Sn2GeS6 in P-31m by HSE06+D3 -> cell volume per atom 21 Å³/atom
AuAsTe in #15 by r2SCAN+rVV10 -> cell volume per atom 25 Å³/atom
barium manganese titanium oxide (Ba2MnTiO6) in #225 by r2SCAN+U -> cell volume per atom 12 Å³/atom
barium tungsten oxide (Ba3WO6) in #225 by r2SCAN meta-GGA -> cell volume per atom 17 Å³/atom
cubic SrHfO3 in Pm-3m by PBE0 -> cell volume per atom 14 Å³/atom
SiB4As3 in #215 by r2SCAN meta-GGA -> cell volume per atom 13 Å³/atom
3R-WS2 in R3m by r2SCAN+rVV10 -> cell volume per atom 18 Å³/atom; vs measured: volume = 17.74 Å³/atom (diffraction)
titanium tantalum iron antimonide (TiTa4Fe6Sb5) in #160 by r2SCAN meta-GGA -> cell volume per atom 16 Å³/atom